## AlZn2Ni3 (Cmmm)
HSE06 hybrid DFT results
formation energy from the elements: -0.41 eV/atom

## Mg2Pb2S3Se (Pmm2)
TM results
formation energy from the elements: -0.79 eV/atom

## Hg2Cd4SeTe5 (P3m1)
PBEsol+D3(BJ) results
remark: doubtful: it includes the strain energy of another functional's geometry
formation energy from the elements: -0.19 eV/atom

## B5P3AsSb (R3m)
MS1 results
remark: doubtful: it includes the strain energy of another functional's geometry
formation energy from the elements: -0.16 eV/atom

## AgV3Hf2 (R-3m)
HSE06 hybrid DFT results
remark: doubtful: it includes the strain energy of another functional's geometry
formation energy from the elements: 0.12 eV/atom

## ZnCuRuV (F-43m)
r2SCAN meta-GGA results
formation energy from the elements: -0.07 eV/atom

## Cu2Co2NiTa (Imm2)
TM results
formation energy from the elements: 0.03 eV/atom

## T-NbYO4
DFT-LDA results
remark: doubtful: it includes the strain energy of another functional's geometry
formation energy from the elements: -3.58 eV/atom

## Zn5CuY (P4/mmm)
PET-OMat-S (machine-learned potential) results
formation energy from the elements: -0.18 eV/atom

## MoTiCN (I-4m2)
r2SCAN meta-GGA results
formation energy from the elements: -0.82 eV/atom

## ZnNiRuHf (Pmmm)
DFT-LDA results
formation energy from the elements: -0.46 eV/atom

## IrCdAgH6 (F-43m)
revTPSS results
formation energy from the elements: 0.14 eV/atom

## CdNaCs2F6 (Fm-3m)
GGA-PBEsol results
formation energy from the elements: -2.34 eV/atom

## ordered ZnSe0.75Te0.25 (R3m)
PET-OMat-S (machine-learned potential) results
formation energy from the elements: -0.63 eV/atom

## BaGeO3 (P212121)
MACE-MPA-0 (machine-learned potential) results
formation energy from the elements: -2.44 eV/atom

## In2Sc6O (Fm-3m)
GGA-PBEsol results
formation energy from the elements: -1.01 eV/atom

## CuBaAs (P-6m2)
DFT-LDA results
formation energy from the elements: -0.77 eV/atom

## CuSi2 (Fm-3m)
GGA-PBEsol results
formation energy from the elements: 0.12 eV/atom

## Ag2Sr2SeTeF2 (P4mm)
optB88-vdW results
remark: doubtful: it includes the strain energy of another functional's geometry
formation energy from the elements: -2.12 eV/atom

## BaSrTlTaO6 (F-43m)
BEEF-vdW results
formation energy from the elements: -2.45 eV/atom

## Mg4BeSe5 (I-4)
r2SCAN meta-GGA results
formation energy from the elements: -1.34 eV/atom

## InLiSSe (I212121)
GGA-PBEsol results
formation energy from the elements: -0.90 eV/atom

## ordered TiTe2.5Se0.5 (Pm)
r2SCAN+D3(BJ) results
formation energy from the elements: -0.64 eV/atom

## LaGaAl (C2/m)
r2SCAN meta-GGA results
formation energy from the elements: -0.63 eV/atom

## ordered In0.5Ga0.5Sb (P2/m)
HSE06 hybrid DFT results
remark: doubtful: it includes the strain energy of another functional's geometry
formation energy from the elements: 0.08 eV/atom

## SrB2HfO6 (R-3c)
r2SCAN meta-GGA results
formation energy from the elements: -3.20 eV/atom

## SnGe2Br6 (C2/m)
DFT-LDA results
remark: doubtful: it includes the strain energy of another functional's geometry
formation energy from the elements: -0.89 eV/atom

## A15 SnNb3
SCAN+rVV10 results
formation energy from the elements: -0.27 eV/atom
experiment: NbSn0.3333 (alloy, Pm-3n): formation enthalpy = -21.59 kJ/mol (298 K, Knudsen effusion mass spectrometry at high temperature)

## W2TaHfSi2 (Fmm2)
MS-B86bl results
formation energy from the elements: -0.33 eV/atom

## Sr4Sb2O (I4mm)
PBEsol+D3 results
remark: doubtful
formation energy from the elements: -1.80 eV/atom

## TaZrBa2O6 (Fm-3m)
SevenNet-0 (machine-learned potential) results
formation energy from the elements: -3.09 eV/atom

## KPbTlBr6 (P312)
r2SCAN meta-GGA results
formation energy from the elements: -1.18 eV/atom